First-principles data

| Formula | Space group | Functional | Result | lab value |
|---|---|---|---|---|
| LaScSb₂O₆ | R3m | DFT (LDA) | energy of formation -2.44 eV per atom | - |
| α-LiGaO2 | R-3m | PBE0@PBE | theoretical band gap 6.46 eV | LiGaO2 (Pna21): band gap 5.6 eV (powder, optical band gap) |